Calculated properties

With Boltzmann equation in r²SCAN+U, we obtain for ScVO3 (Ibca) (temperature: 300) a mean fractional phonon linewidth ⟨Γ/ω⟩ at T = 300 K from r²SCAN+U of 1.0 % and a wave-like tunneling fraction of the lattice thermal conductivity at 300 K from the Boltzmann transport equation with r2SCAN+U of 5.37 %.
Calculations on Mg2 N3 Ta1 (Cmc21, No. 36) with Boltzmann equation in r²SCAN+rVV10 yield a coherence fraction κ_C/(κ_P + κ_C) at 300 K from r2SCAN BTE calculations of 0.44 %, a r2SCAN Boltzmann-transport lattice thermal conductivity anisotropy (highest/lowest direction) at 300 K of 1.19, a lattice thermal conductivity along the least conductive direction at 300 K (BTE, r2SCAN) of 31.73 W/(m K), a mean phonon Γ/ω at 300 K (r2SCAN BTE) of 0.60 % and a directionally averaged lattice thermal conductivity κ_L at 300 K from the r2SCAN phonon BTE of 33.76 W/(m K).
Calculations on otavite (CdCO3) (R-3c) with r²SCAN+rVV10 yield a calculated E_g of 3.5 eV.
Calculations on Ag2BeGeO4 (I-4) with HSE06 yield a calculated E_g (direct) of 2.52 eV and a calculated fundamental gap including spin–orbit effects of 2.17 eV.
Calculations on Cd2 Dy1 (P6/mmm, No. 191) with r2SCAN yield a mean atomic volume of 24 Å³/atom.
With r²SCAN+rVV10, we obtain for β-manganese sulfide (F-43m, No. 216) a mean atomic volume of 21 Å³/atom. When MnS (F-43m) is measured, the volume is 21.95 Å³/atom (diffraction).
With PBEsol, we obtain for Ba3 In1 (P63/m, No. 176) a mean atomic volume of 44 Å³/atom.
With r2SCAN, we obtain for Co2 Ru1 Sc6 (Immm, No. 71) a D_calc of 4.80 g/cc, an E_hull (compound itself excluded from the hull) of 56 meV per atom, a cohesive energy of the solid of 4.68 eV/atom and a Fermi-level density of states of 0.57 per eV per atom.
Calculations on Be2 Tl1 Zr2 (P4/mbm, No. 127) (spin-orbit: if heavy) with the Boltzmann equation for a metal (r²SCAN, scaled by Ziman's formula, with PBEsol's spin-orbit correction) yield a phonon-limited resistivity at 77 K from the Ziman formula (r2SCAN, including any spin-orbit correction) of 5.16 μΩ-cm.
With r²SCAN+rVV10, quasi-harmonic to first order, we obtain for Cs2 Na1 O4 V1 (P21/m, No. 11) a mean linear thermal expansion coefficient at 300 K from r2SCAN of 22.1 10⁻⁶/K, an average Grüneisen parameter at 300 K (r2SCAN) of 1.44 and a thermal pressure coefficient αK_T at 300 K calculated with r²SCAN of 2.56 MPa/K.
Calculations on Ga4 Ge1 Te3 (Pm-3m, No. 221) with r²SCAN+rVV10 yield a D_calc of 6.52 g/cc, an E_hull (compound itself excluded from the hull) of 271 meV per atom, a cohesive energy of the solid of 3.01 eV/atom and a Fermi-level density of states of 0.36 per eV per atom.
With r2SCAN, we obtain for CdGeAsP (I212121) a highest principal lattice thermal conductivity (LTC) at 300 K from an r2SCAN phonon BTE calculation of 8.66 W/(m K).
Calculations on Ca1 Ga10 O16 (R3m, No. 160) (temperature: 300, mass of: Ga, mass: 27.0) with Boltzmann equation in r²SCAN, with Ga's mass set to 27 yield an average lattice thermal conductivity at 300 K (BTE, r2SCAN) with the atomic mass of one element changed of 5.20 W/(m K), a largest principal value of the r2SCAN BTE lattice thermal conductivity tensor at 300 K with the mass of one element artificially altered of 6.21 W/(m K), a lattice thermal conductivity along the least conductive direction at 300 K (BTE, r2SCAN, one element's atomic mass modified) of 4.70 W/(m K), a ratio of maximum to minimum directional lattice thermal conductivity at 300 K from the Boltzmann transport equation with r2SCAN and an altered atomic mass for one element of 1.32, a direction-averaged κ_L at 300 K without isotope scattering (r2SCAN phonon BTE, modified atomic mass for one element) of 5.21 W/(m K) and an average phonon linewidth-to-frequency ratio at 300 K from the r2SCAN Boltzmann transport equation with the mass of one element modified of 2.50 %.
With r²SCAN+rVV10, averaged at 300 K, we obtain for cadmium metagermanate (C2/c, No. 15) an average hole effective mass of 2.88 mₑ.
With DD-RSH-CAM with spin-orbit coupling, we obtain for ordered Mg0.75Zn0.25Te (P-43m, No. 215) a calculated E_g of 3.2 eV.
Calculations on TiCrC2 (R-3m) with r2SCAN yield a D_calc of 5.45 g/cc, an E_hull (compound itself excluded from the hull) of 66 meV per atom, a cohesive energy of the solid of 6.27 eV/atom and a Fermi-level density of states of 0.49 per eV per atom.
Calculations on Cd3(AsO4)2 (P21/c) with r²SCAN+rVV10 yield a ΔH_f of -1.5 eV/atom. In experiments on Cd3(AsO4)2 (phase not stated), the formation enthalpy is -1934.3 kJ/mol (298.15 K).
Calculations on 2H-tungsten disulfide (P63/mmc, No. 194) with r²SCAN+rVV10 yield a D_calc of 7.58 g/cc, an E_hull (compound itself excluded from the hull) of -919 meV per atom and a cohesive energy of the solid of 5.75 eV/atom. Experimentally, WS2 (P63/mmc) has a density of 7.5 g/cm³ (tungstenite, hexagonal, 283 K) and a cohesive energy of 5.78 eV per atom.
With r2SCAN, we obtain for Ag1 Ga1 Mg2 S4 (I-42m, No. 121) a D_calc of 3.34 g/cc, an E_hull (compound itself excluded from the hull) of 10 meV per atom and a cohesive energy of the solid of 3.75 eV/atom.
With AMSET without the carriers' screening of phonons (r²SCAN's bands fitted to HSE06's, with spin-orbit coupling), we obtain for Al1 B1 Cu2 Se4 (I-4, No. 82) a μ_p at 600 K from AMSET of 36 cm2/V·s, an AMSET-calculated p-type power factor maximized over carrier concentration at 600 K of 19.6 μW/(cm K²), a Seebeck coefficient calculated with AMSET at 600 K and a hole concentration of 10¹⁹ cm⁻³ of 415 μV/K, a peak p-type ZT at 600 K with an assumed lattice thermal conductivity of 0.68, a hole drift mobility along the second-best axis at T = 600 K from AMSET of 33 cm2/V·s and a polar optical phonon scattering rate of holes in the pure crystal at 600 K of 59.4 per ps.
With phonons at Γ and the response to a field (r²SCAN+rVV10), we obtain for Ga1 Li1 S1 Te1 (I212121, No. 24) a static dielectric constant used in AMSET of 8.7 and an effective polar phonon energy of 38 meV.
Calculations on half-Heusler ZrCoBi with r2SCAN yield a total magnetic moment per atom of 0.0 μB/atom.
Calculations on the (116) surface of Mn3Co4Si (I4/mmm) with r2SCAN yield a surface energy σ of 2.5 J/m2.
With ensemble Monte Carlo (on r²SCAN's valleys corrected by HSE06), we obtain for Hg1 Li2 O4 Si1 (Pmn21, No. 31) (bands: hse06, direction: fastest, kelvin: 600, field: 100, length: 50) a peak electron drift velocity at 600 K of 1.701 10⁷ cm/s, a field E at which electron v_d reaches 90% of v_max at 600 K of 520 kV/cm, an electron peak-velocity field at 600 K of 740 kV/cm, an electron drift velocity reduction from E_peak to 2E_peak (T = 600 K) of 26 %, a v_drift (electrons, F = 100 kV/cm, T = 600 K) of 0.39 10⁷ cm/s and an ensemble-averaged electron energy at a field of 100 kV/cm and a lattice temperature of 600 K of 0.086 eV.
Calculations on Hf3 Sb1 (I-4, No. 82) with r²SCAN, from the Fermi surface yield an average unscreened plasma frequency of 1.45 eV.
With r²SCAN+rVV10, we obtain for ordered Cd0.2Zn0.8Te0.8S0.2 (Imm2, No. 44) a calculated E_g of 1.5 eV.
With r²SCAN with independent particles and HSE06's gap, at 589 nm, we obtain for La2 O5 Zn2 (Pnma, No. 62) (gap: HSE06, wavelength: 589, thickness: 500) a refractive index n at 589 nm (below the direct band gap) of 2.06 and a birefringence at 589 nm (if below the direct band gap) of 0.036.
With r2SCAN, we obtain for the (010) surface of SnPN3 (P21) (remark: may be polar) a surface energy σ of 1.2 J/m2.
With Boltzmann equation in r²SCAN+rVV10, we obtain for Cu2 Se2 Sn1 Te2 Zn1 (C2, No. 5) a coherence fraction κ_C/(κ_P + κ_C) at 300 K from r2SCAN BTE calculations of 1.49 % and a mean phonon Γ/ω at 300 K (r2SCAN BTE) of 1.88 %.
With r2SCAN, we obtain for pyrochlore cerium zirconate a mean atomic volume of 14 Å³/atom.
Calculations on Li2SiS3 (Cc) with r²SCAN+rVV10 yield a total magnetic moment per atom of 0.0 μB/atom.
With r2SCAN, we obtain for Ag1 F1 S1 Sr1 (P4/nmm, No. 129) an e-ph coupling parameter for 0.05 excess electrons per atom using the r²SCAN functional of 0.59, a logarithmic moment ω_log of the r2SCAN Eliashberg spectral function at a doping level of 0.05 e⁻/atom of 9.7 meV, a r2SCAN-based critical temperature for superconductivity in anisotropic theory under n-type doping of 0.05 electrons per atom of 2.3 K and a r2SCAN superconducting transition temperature at a doping of 0.05 electrons per atom of 2.3 K.